First-principles data

Na2RbH3(010) surface (Immm, orthorhombic), t_film = 9.5 Å; HSE06; ionization energy: 4.72 eV
Al2PN (Cm), (010) surface, 10.4 Å film; PBEsol+D3; ionization energy: 5.51 eV
Li2O(110) surface (P4_2/mnm, tetragonal), t_film = 9.1 Å; EV93; ionization energy: 2.77 eV
KHSe3(001) surface (P-1, triclinic), t_film = 6.3 Å; HSE06; ionization energy: 5.62 eV
orthorhombic BeSiN2 (Pna21), (010) surface, 5.7 Å film; HSE12s; ionization energy: 7.57 eV
ScSbSe2Te, neutral Te vacancy (next to 3 Sb) in a sheet, 30-atom cell; MVS (remark: doubtful); ionization energy: 5.10 eV
SiAs, neutral missing silicon atom (site 3 of 3) in a sheet, calculated in a cell of 36 atoms; LDA; ionization energy: 5.15 eV
ZrS2(100) surface (P2_1/m, monoclinic), t_film = 9.6 Å; PBEsol; ionization energy: 5.93 eV; vs experiment: ZrS2 (P-3m1): ionisation energy 6.9 eV (single crystal, (001) face, photoemission threshold)
Ca4PbTe5 (I4/mmm), (001) surface, 15.8 Å film; r²SCAN; ionization energy: 4.47 eV
In5As2Sb3(100) surface (Imm2, orthorhombic), t_film = 9.0 Å; PBEsol; ionization energy: 4.71 eV
BiCaKI6(11-20) surface (P312, trigonal), t_film = 7.9 Å; PBEsol; ionization energy: 6.35 eV
MnAgO2(100) surface (C2/m, monoclinic), t_film = 10.7 Å; PBEsol+SOC (remark: not the ground state); ionization energy: 4.65 eV